Computed values

Nb2 Se2 Te4 W1 in R3m, #160 by r2SCAN+rVV10 -> magnetization M 0.00 μB/atom
As1 Ge1 Ni14 in P4/mmm, #123 by r²SCAN -> zz component of the Ge electric-field-gradient tensor in its principal axis system -0.60 ×10²¹ V/m², EFG asymmetry parameter η at the Ge site 0.86, Ge NQCC (absolute value) 2.86 MHz, highest-frequency Ge NQR line 0.446 MHz, zz component of the As electric-field-gradient tensor in its principal axis system 1.29 ×10²¹ V/m², EFG asymmetry parameter η at the As site 0.77
C11H16N2O2SiW in P-1, #2 by r2SCAN+rVV10 -> mean atoms-in-molecules (AIM) charge on N -0.46 e, mean atoms-in-molecules (AIM) charge on H 0.06 e, mean atoms-in-molecules (AIM) charge on W 1.70 e, mean atoms-in-molecules (AIM) charge on Si 2.92 e, mean atoms-in-molecules (AIM) charge on C -0.20 e, mean atoms-in-molecules (AIM) charge on O -1.22 e
C7H11ClN2OS in C2, #5 by r2SCAN+rVV10 -> volume per atom 10.1 Å^3/atom [measured: volume 10.41 Å³/atom (173 K, diffraction)]